DFT results

Mn3NiN (P4/mmm) by GGA-PBEsol => formation energy -0.13 eV per atom
Bi4Mn2CaSr (P4mm), +1.2% [100] uniaxial strain by GGA-PBEsol (remark: not the ground state) => spin polarisation near the Fermi level -18.61 %, largest spin moment on one atom 3.778 μB, energy relative to the unstrained cell 0.668 meV/atom, uniaxial stress, positive in tension 0.666 GPa
Si3P4 (P6_3/m) by r²SCAN => theoretical smallest direct gap 0.208 eV
alpha-ZrSi (Pnma) by GGA-PBEsol => lattice constant a 6.948 Å, lattice constant b 3.775 Å, lattice constant c 5.279 Å, density 5.723 g/cm³, mean distance to the nearest neighbour 2.589 Å, shortest distance from Si to its first shell of neighbours 2.458 Å; vs experiment: a = 6.993, b = 3.784, c = 5.3 Å (powder, Debye-Scherrer XRD, on the paper's own axes), density = 5.6 g/cm³
r-BN (R3m) by rev-vdW-DF2 => lattice constant a 2.512 Å, lattice constant c 9.735 Å, density 2.324 g/cm³, mean distance to the nearest neighbour 1.450 Å; vs experiment: a = 2.504, c = 10.01 Å (rhombohedral, hexagonal axes), density = 2.25 g/cm³ (rhombohedral)
ordered GaP0.5As0.5 (Cm) by GGA-PBE => shortest distance from As to its first shell of neighbours 2.466 Å, longest distance from As to its first shell of neighbours 2.486 Å
LuLaO2S (P3m1) by PW91 => theoretical band gap 2.67 eV
ordered Hg0.5Zn0.5S (P3m1) by GGA-PBE => elastic constant C13 38.61 GPa, elastic constant C33 114.5 GPa, elastic constant C44 19.25 GPa, Poisson's ratio (Hill average) 0.332, longitudinal speed of sound in a polycrystal 3.831 km/s, transverse speed of sound in a polycrystal 1.921 km/s
Ga4InP2Sb3 (R3m) by PET-OMat-S (machine-learned potential) => volume 27.4 Å³ per atom
ordered Hf0.75Zr0.25O2 (P-4m2), +0.5% [100] uniaxial strain by GGA-PBE => lattice constant c 10.48 Å, density 9.225 g/cm³, mean distance to the nearest neighbour 2.067 Å, shortest distance from Zr to its first shell of neighbours 2.072 Å, longest distance from Zr to its first shell of neighbours 2.080 Å, mean transverse strain -0.171 %
VTi3Si4 (Pmmm), +1.2% [100] uniaxial strain by GGA-PBEsol => longest distance from Si to its first shell of neighbours 2.825 Å, mean transverse strain -0.447 %
GaS (R-3m), -3% [1-100] uniaxial strain by PBE+D3(BJ) => lowest optical phonon at the zone centre (negative if imaginary) 69.02 cm⁻¹
Tl (Im-3m) by r²SCAN => density of states within about 0.2 eV of the Fermi level 0.458 states/eV per atom, mean Fermi velocity 12.58 10⁵ m/s, Drude plasma energy (mean over directions) 8.390 eV, resistivity times mean free path, ρλ (mean over directions) 9.627 10⁻¹⁶ Ω m²
cubic perovskite PbKBr3 by r²SCAN => theoretical smallest direct gap 2.005 eV
GaScO3 (R3c), under biaxial strain of -2% in the (0001) plane by PET-MAD-S 1.6+D3(BJ) (machine-learned potential) => volume 10.3 Å³ per atom
WSnO5 (Cm) by HSE => theoretical band gap 3.63 eV
GaCaN (P4/nmm), under biaxial strain of +0.8% in the (001) plane by GGA-PBEsol => volume 15.8 Å³ per atom; vs experiment: unstrained GaCaN (P4/nmm): volume = 16.05 Å³/atom (diffraction)
Sr2TiCoO6 (P4/mmm), +4.5% uniaxial strain along [001] by LDA (remark: doubtful: the k-mesh, or the interpolation on it, may be too coarse) => largest spin moment on one atom 1.266 μB
Ta3HfC4 (Pm-3m), pressure: 7.5 GPa by vdW-DF-cx => density of states within about 0.2 eV of the Fermi level 0.273 states/eV per atom
orthorhombic perovskite CrLaO3, ferromagnetic (010) sheets with alternating magnetization by r2SCAN+rVV10 => largest spin moment on one atom 2.370 μB; vs experiment: CrLaO3 (Pnma): ordered moment = 2.45 μB (for Cr, 4.2 K)
CoTi (Pm-3m), under biaxial strain of +1.5% in the (001) plane, other dimensions fixed by PET-OMat-S (machine-learned potential) => energy relative to the unstrained cell 6.242 meV/atom, mean in-plane stress, positive in tension 4.897 GPa
Ga7MnBi4O18 (P2) by PBE+U => magnetic moment 0.13 μB per atom
ordered TiS0.25Se1.75 (P3m1), at the lattice parameters of Mo4SSe7 by GFN1-xTB (tight binding) (remark: doubtful: it relaxed to a cell whose proportions differ from the given one's by over 8%) => theoretical band gap 0.00 eV
VTi2TaSi4 (Pmm2), pressure: 12 GPa by GGA-PBEsol => density of states within about 0.2 eV of the Fermi level 0.558 states/eV per atom
C (Fd-3m) by r²SCAN => volume 5.6 Å³ per atom; vs experiment: volume = 5.67 Å³/atom (323 K, diffraction)
orthorhombic tridymite (SiO2) (C222_1), under biaxial strain of +2% in the (001) plane, other dimensions fixed by Tersoff (force field) => energy relative to the unstrained cell 6.101 meV/atom, mean in-plane stress, positive in tension 3.047 GPa
Pt2GeSi (Pmc21), +2% biaxial strain in the (001) plane by GGA-PBE => volume 16.6 Å³ per atom
TaVN2 (P4/mmm), at 10 GPa by PW91 => density of states within about 0.2 eV of the Fermi level 0.706 states/eV per atom, mean Fermi velocity 4.972 10⁵ m/s
MoW3S4Te4 (P3m1), under biaxial strain of +2% in the (0001) plane, other dimensions fixed by rev-vdW-DF2 (remark: doubtful) => energy relative to the unstrained cell 10.39 meV/atom
AlSb by PET-MAD-S 1.6 (machine-learned potential) => Vickers hardness (empirical estimate) 3.988 GPa, longitudinal speed of sound in a polycrystal 4.543 km/s, transverse speed of sound in a polycrystal 2.514 km/s, elastic Debye temperature 269.7 K; vs experiment: microindentation hardness = 400 kgf/mm², or 3.92 GPa (zinc blende, 20 g load, PMT-3 microhardness tester), longitudinal speed of sound = 4.91 km/s, transverse speed of sound = 2.84 km/s, Debye temperature = 292 K (zincblende, 300 K)
Re3S4Cl (P-1), under biaxial strain of +1.5% in the (001) plane by PBE+D3(BJ) => electron effective mass 1.23 electron masses
In3Se2S (Cm) by PBE+D4 => hole mass (harmonic mean over directions) 0.145 m_e